1. Mn15Ni8Si6 (space group Fm-3m): r2SCAN+rVV10 enthalpy of formation -0.3 eV/atom
2. Eu3O4Br (space group Cmcm, No. 63): r2SCAN+rVV10 enthalpy of formation -3.0 eV/atom; vs measured: formation enthalpy -2500 kJ/mol (give or take 0.028, at 298 K, from vapour pressures by Knudsen effusion)
3. chromium(II) iodide (space group Immm, No. 71): r2SCAN+rVV10 enthalpy of formation -0.5 eV/atom; vs measured: CrI2 (Cmcm): formation enthalpy -156.9 kJ/mol (298.15 K)
4. tavorite-type lithium nickel fluorosulfate: r2SCAN enthalpy of formation -1.8 eV/atom
5. TiNiSi-type SnPtLa (space group Pnma, No. 62): PBEsol enthalpy of formation -1.1 eV/atom
6. Ba2CrUO6 (space group Fm-3m): r2SCAN enthalpy of formation -3.2 eV/atom
7. NiTaP (space group P-62m, No. 189): r2SCAN enthalpy of formation -0.7 eV/atom
8. MgZn2(SO4)3 (space group I-4): r2SCAN enthalpy of formation -1.7 eV/atom